DFT results

A (001) thin film of Lu2ZrO5 (about 11 Å thick (on the ordered crystal's own axes), with Y for the outermost Lu) was studied in HSE12s+SOC, where its calculated band gap equals 4.6 eV.

a (010)-oriented Hf2S3 surface (#12) (10.6 Å film) was studied in DFT-PBEsol, where its calculated band gap equals 0.0 eV.

Within DFT-HSE06, the (100) surface of BiPO4 (Cmcm) (10.5 Å film) is found to have a calculated band gap of 4.7 eV. As measured, bulk BiPO4 (P21/c) has a band gap of 4.49 eV (powder, diffuse reflectance).

Within DFT-r2SCAN, a (10-10) thin film of La6GaSb2 (about 15 Å thick (on the ordered crystal's own axes), with Lu for the outermost La) is found to have a calculated band gap of 0.0 eV.

Within DFT (LDA), a nanosheet of Pb2CdI6 (#162) (1 layer) is found to have a calculated band gap of 2.4 eV.

Within DFT-PBEsol, Co5Ni (#189) is found to have a calculated band gap of 0.0 eV.

Within DFT-HSE06, half-Heusler ErAuSn (#216) is found to have a calculated band gap of 0.0 eV.

Within DFT-HSE06, Ca2Rh2Sb (#15) is found to have a calculated band gap of 0.0 eV.

Within PBEsol+DMFT, Sc2MnRh3 (#65) is found to have a calculated band gap of 0.0 eV.

Within DFT-HSE06, a (100) thin film of YPd2Ga (about 7 Å thick, with Al for the outermost Ga) is found to have a calculated band gap of 0.0 eV.

Within DFT-HSE06, HfNb3CN2 (#44) is found to have a calculated band gap of 0.0 eV.

Within HSEsol, a nanosheet of Ga6Te5Se (#8) (2 layers) is found to have a calculated band gap of 1.9 eV.

Within mTASK, a nanosheet of SiSSe (#14) (2 layers) is found to have a calculated band gap of 4.5 eV.

Nd2CN2O2 (P-3m1) was studied in DFT-PBEsol, where its calculated band gap equals 0.2 eV.

a (11-20)-oriented CaZnSi surface (#194) (8.4 Å film) was studied in DFT-HSE06, where its calculated band gap equals 0.7 eV.

a (010)-oriented BaYCuSe3 surface (#11) (4.1 Å film) was studied in HISS, where its calculated band gap equals 3.3 eV.

Within r2SCANh, Cu4CoSn2S7 (#5) (remark: not the ground state) is found to have a calculated band gap of 0.8 eV.

a (11-20)-oriented NaFeH3 surface (#194) (7.5 Å film) was studied in DFT-r2SCAN, where its calculated band gap equals 0.0 eV.

Ti2O3 (#60) was studied in DFT-PBEsol, where its calculated band gap equals 0.0 eV. When Ti2O3 (corundum, R-3c) is measured, the band gap is 0.2 eV (298 K).

MgZnCdSe2Te (#36) was studied in DFT-r2SCAN, where its calculated band gap equals 1.6 eV.

Within DFT-HSE06, Pt2Pd8Sn (#12) is found to have a calculated band gap of 0.0 eV.

Within HISS, barytocalcite BaCaC2O6 is found to have a calculated band gap of 7.7 eV.

a (110)-oriented Y5Te surface (#123) (13.4 Å film) was studied in DFT-HSE06, where its calculated band gap equals 0.0 eV.

Al2Se2Te (#71) was studied in DFT-HSE06 (remark: doubtful), where its calculated band gap equals 0.6 eV.

Within r2SCAN0, Ba3ScAlO6 (#63) is found to have a calculated band gap of 4.0 eV.

a (10-10)-oriented La3Rh2NiSn3 surface (#189) (19.4 Å film) was studied in DFT (LDA), where its calculated band gap equals 0.0 eV.

Within DFT-r2SCAN, a (11-20)-oriented LaAu4AgGa2 surface (#166) (6.7 Å film) is found to have a calculated band gap of 0.0 eV.

The (100) surface of ZrNbN (P4/nmm) (9.9 Å film) was studied in DFT-HSE06, where its calculated band gap equals 0.0 eV.

Ca2PN3 (#64) was studied in GW (G0W0@r2SCAN), where its calculated band gap equals 4.2 eV.

a (11-20)-oriented Ti3MoC3N surface (#160) (7.6 Å film) was studied in DFT-HSE06, where its calculated band gap equals 0.0 eV.

The (110) surface of RhPdZnGa (P4mm) (8.6 Å film) was studied in DFT-PBEsol, where its calculated band gap equals 0.0 eV.

Mg3SbAs5 (#9) was studied in DFT-HSE06, where its calculated band gap equals 0.3 eV.